First-principles data

[DFT (PBEsol)] MgGaAlS3Te (space group P1, No. 1): mean electronic relative permittivity = 5.930, long-wavelength refractive index (mean over directions) = 2.435
[vdW-DF3-opt2] potassium aluminum silicide KAlSi (space group P63/mmc, No. 194): formation energy = -0.07 eV per atom
[DFT (PBEsol)] HfTi2GeO8 (space group Cmm2): volume = 10.7 Å³ per atom
[hybrid DFT (HSE06)] Cu3AsTe4 (space group I-42m, No. 121), +1% [100] uniaxial strain: density of states within about 0.2 eV of the Fermi level = 0.140 states/eV per atom
[DFT (r2SCAN)] tin carbide Sn13C (space group I-4m2, No. 119): formation energy = 0.27 eV per atom
[r²SCAN+D3(BJ)] AgNCO (space group P21/m, No. 11), -3% [100] uniaxial strain: lattice constant a = 3.194 Å, lattice constant b = 6.212 Å, lattice constant c = 5.637 Å, density = 4.454 g/cm³, mean distance to the nearest neighbour = 1.422 Å, shortest distance from Ag to its first shell of neighbours = 2.115 Å [lab value: AgNCO (P21/m): a = 5.474, b = 6.378, c = 3.417 Å (neutron powder diffraction, on the paper's own axes); unstrained AgNCO (P21/m): density = 4 g/cm³ (cyanate)]
[DFT (r2SCAN)] InPO2S2 (space group P1, No. 1): volume = 21.4 Å³ per atom
[DFT (PBEsol)] AuBO2 (space group I-42d, No. 122) (remark: without LO-TO splitting): highest zone-center phonon frequency = 941 cm⁻¹
[DFT-LDA] cesium potassium indium chloride CsK2InCl6 (space group R3, No. 146): bulk modulus = 19 GPa
[TPSSh] Ag2Zn2TeO6 (space group C2/m, No. 12): computed smallest direct gap = 1.576 eV
[DFT-LDA] potassium scandium ruthenium oxide K2ScRuO6 (space group Fm-3m, No. 225): formation energy = -2.15 eV per atom
[DFT (r2SCAN)] OsPt5 (space group Cmmm): density of states within about 0.2 eV of the Fermi level = 1.234 states/eV per atom
[vdW-DF-cx] strontium copper iridium germanide SrCuIrGe2 (space group I-4m2, No. 119): density of states within about 0.2 eV of the Fermi level = 0.511 states/eV per atom
[DFT-LDA] barium lanthanum hafnium oxide Ba2LaHfO6 (space group C2/m, No. 12) (remark: doubtful: it includes the strain energy of another functional's geometry): formation energy = -3.37 eV per atom
[SevenNet-0 (machine-learned potential)] intermetallic Ir5Ni (space group P4/mmm, No. 123), (110) plane strained biaxially by -2%: energy relative to the unstrained cell = 8.345 meV/atom, mean in-plane stress, positive in tension = -5.012 GPa
[hybrid DFT (HSE06)] cadmium mercury zinc sulfide Cd2HgZnS4 (space group R3m, No. 160) (remark: without LO-TO splitting): highest zone-center phonon frequency = 322 cm⁻¹